{"formula": "trigonal Ag1 Al1 Ga1 Hg1 O4", "sg": "P3m1, #156", "case": "superlattice period 1 + 1", "xc": "WC", "density of states within about 0.4 eV of the Fermi level [states/eV per atom]": 0.295}
{"formula": "D022 TaAl3", "sg": "I4/mmm, #139", "xc": "WC", "density of states within about 0.4 eV of the Fermi level [states/eV per atom]": 0.193}
{"formula": "Ta4FeP", "sg": "P4/mcc", "xc": "HSE06", "calculated band gap [eV]": 0.00}
{"formula": "rhombohedral Mo3 Si2 V3", "sg": "R-3, #148", "case": "superlattice period 2 + 2", "xc": "PET-OMAD-S (machine-learned potential)", "energy of formation [eV/atom]": -0.49}
{"formula": "orthorhombic Ba1 Ge1 Pd1 Ru1 Si1", "sg": "C222, #21", "case": "superlattice period 2 + 2", "xc": "GGA-PBEsol", "density of states within about 0.4 eV of the Fermi level [states/eV per atom]": 0.384}
{"formula": "tetragonal Al4 Cu1 Ir1", "sg": "P4/mmm, #123", "case": "superlattice period 1 + 1", "xc": "MS2", "remark": "doubtful: it includes the strain energy of another functional's geometry", "energy of formation [eV/atom]": -0.39}
{"formula": "rhombohedral Ca4 Cd1 Pb2", "sg": "R-3m, #166", "xc": "GGA-PBEsol", "energy of formation [eV/atom]": -0.53}
{"formula": "monoclinic F2 S1 Se1 Y2", "sg": "P2/m, #10", "case": "superlattice period 1 + 1", "xc": "GGA-PBEsol", "remark": "doubtful", "hole mass (harmonic mean over directions) [m_e]": 0.950}
{"formula": "TaWRh4Ni2", "sg": "Amm2", "case": "1 + 1 superlattice", "xc": "r2SCAN-L", "density of states within about 0.4 eV of the Fermi level [states/eV per atom]": 0.653}
{"formula": "Cl1 Cr1 S1", "case": "two-dimensional structure, 180°-twisted bilayer, Cl-on-Cl stacking", "xc": "LDA", "remark": "doubtful", "electron affinity [eV]": 5.66}
{"formula": "cubic Al1 Ni1 Ru2", "sg": "Fm-3m, #225", "xc": "RPA@PBEsol", "remark": "doubtful: it includes the strain energy of another functional's geometry", "energy of formation [eV/atom]": -0.15}
{"formula": "tetragonal Na1 Nb1 O3", "sg": "P4mm, #99", "xc": "GGA-PBEsol", "volume [Å³/atom]": 12.3, "experiment": "Na1 Nb1 O3 (Pbcm): volume = 11.92 Å³/atom (diffraction)"}
{"formula": "cubic Ba1 P1 Rb1", "sg": "F-43m, #216", "xc": "HSE06", "mean electron mass [m_e]": 0.26}
{"formula": "Ni2ZrTi", "sg": "Pm", "case": "3 + 3 superlattice", "xc": "optB88-vdW", "calculated band gap [eV]": 0.00}
{"formula": "tetragonal Ag1 C2 Rb1", "sg": "P42/mmc, #131", "xc": "GGA-PBEsol", "volume [Å³/atom]": 26.6}
{"formula": "hexagonal B1 C1 Ge1 P1 Ti4", "sg": "P-6m2, #187", "case": "superlattice period 2 + 2", "xc": "vdW-DF", "density of states within about 0.4 eV of the Fermi level [states/eV per atom]": 0.458}
{"formula": "rhombohedral As1 Cu3 K1 P1 Rb2", "sg": "R3m, #160", "xc": "GGA-PBEsol", "mean electron mass [m_e]": 0.45}
{"formula": "hexagonal As2 Cr1", "sg": "P63/mmc, #194", "xc": "r²SCAN", "reflectance at 589 nm [%]": 47.80, "refractive index at 589 nm": 4.570, "extinction coefficient at 589 nm": 1.999, "refractive index at 193 nm": 1.148, "extinction coefficient at 193 nm": 2.629}
{"formula": "orthorhombic In2 Nb1 O8 V1", "sg": "Amm2, #38", "case": "superlattice period 1 + 1", "xc": "r²SCAN", "density [g/cm³]": 4.893, "mean distance to the nearest neighbour [Å]": 1.831, "lattice constant a [Å]": 6.660, "lattice constant b [Å]": 5.908, "lattice constant c [Å]": 8.651, "mean distance from V to its 4 nearest neighbours [Å]": 1.729}
{"formula": "orthorhombic Pd1 Pt1 Se4", "sg": "Pca21, #29", "case": "superlattice period 2 + 2", "xc": "LDA", "density of states within about 0.4 eV of the Fermi level [states/eV per atom]": 0.588}
{"formula": "Fe4MnCoPt4Ni2", "sg": "P4mm", "case": "1 + 1 superlattice", "xc": "PBEsol+DMFT", "largest lasting moment of a d shell in the paramagnet [μB]": 3.497, "largest instantaneous moment of a d shell [μB]": 3.667}
{"formula": "MgCdTe2", "sg": "Pmmn", "case": "4 + 4 superlattice", "xc": "r²SCAN", "mean distance from Mg to its 6 nearest neighbours [Å]": 2.987}
{"formula": "tetragonal Al1 Ga1 Pd2", "sg": "P4/mmm, #123", "case": "superlattice period 1 + 1", "xc": "GGA-PBEsol", "volume [Å³/atom]": 14.2}
{"formula": "tetragonal Fe1 Ga1 Mn2", "sg": "P4/mmm, #123", "xc": "r²SCAN", "remark": "doubtful: it relaxed to a cell whose proportions differ from the given one's by over 8%", "density of states within about 0.4 eV of the Fermi level [states/eV per atom]": 0.609, "spin polarisation near the Fermi level [%]": -55.16, "largest spin moment on one atom [μB]": 3.437}
{"formula": "tetragonal As1 Bi1 La1 Pd1 Rh1", "sg": "P4/nmm, #129", "xc": "vdW-DF-C09", "density of states within about 0.4 eV of the Fermi level [states/eV per atom]": 0.454}
{"formula": "monoclinic Ga1 Ir1 Si1", "sg": "P2/m, #10", "case": "superlattice period 1 + 1", "xc": "TM", "remark": "doubtful: it includes the strain energy of another functional's geometry", "energy of formation [eV/atom]": -0.47}
{"formula": "monoclinic Rb1 S1 Sc1 Se1", "sg": "Pm, #6", "case": "superlattice period 3 + 3", "xc": "GGA-PBEsol", "calculated band gap [eV]": 1.45}
{"formula": "4H-SnSe2", "sg": "P63mc", "xc": "HSE06+D3", "density [g/cm³]": 5.704, "mean distance to the nearest neighbour [Å]": 2.699, "lattice constant a [Å]": 3.812, "lattice constant c [Å]": 12.80, "mean distance from Se to its 3 nearest neighbours [Å]": 2.699, "experiment": "SnSe2 (trigonal, P-3m1): density = 6.01 g/cm³"}
{"formula": "In2SbAs", "sg": "P4/mmm", "case": "1 + 1 superlattice", "xc": "r²SCAN", "density of states within about 0.4 eV of the Fermi level [states/eV per atom]": 0.536}
{"formula": "LaCdSi", "sg": "I41md", "xc": "WC", "remark": "doubtful: it includes the strain energy of another functional's geometry", "energy of formation [eV/atom]": -0.49}
{"formula": "monoclinic Ge1 S2 Se2 Si1", "sg": "C2/m, #12", "case": "superlattice period 1 + 1", "xc": "r2SCAN+D3(BJ)", "density [g/cm³]": 3.329, "mean distance to the nearest neighbour [Å]": 2.229, "lattice constant a [Å]": 11.09, "lattice constant b [Å]": 5.832, "lattice constant c [Å]": 11.01, "β of the conventional cell [°]": 115.3}
{"formula": "tetragonal BaO2", "sg": "I4/mmm, #139", "xc": "HSE06", "calculated band gap [eV]": 3.80}